First-principles data

Calculations on GeSiO4 [P21/c, #14] (-1% uniaxial strain along [001]) with DFT (PBE) yield a cell volume per atom of 8.8 Å^3/atom.
With SevenNet-l3i5 (machine-learned potential), we obtain for Li8VO6 [R-3, #148] (at 2.5 GPa) a cell volume per atom of 8.3 Å^3/atom.
Calculations on Hf2NbMoN4 [P-6m2] with DFT (PBEsol) yield a cell volume per atom of 10.7 Å^3/atom.
With DFT (PBEsol), we obtain for Ru4Ir3 [R-3m, #166] a cell volume per atom of 13.6 Å^3/atom.
Calculations on tungsten monophosphide [I41md, #109] with DFT (PBE) yield a cell volume per atom of 14.7 Å^3/atom. In experiments on WP (Pnma), the volume is 14.39 Å³/atom (diffraction).
With rev-vdW-DF2, we obtain for Ge2SSe [P21/m, #11] (+1.2% biaxial strain in the (001) plane) a cell volume per atom of 22.7 Å^3/atom.
Calculations on AuIn2 [Fm-3m] with DFT (PBE) yield a cell volume per atom of 24.9 Å^3/atom. In the lab, it shows a volume of 22.91 Å³/atom (diffraction).
With MACE-MPA-0 (machine-learned potential), we obtain for Mg2ZrTiO6 [Fm-3m] a cell volume per atom of 12.7 Å^3/atom.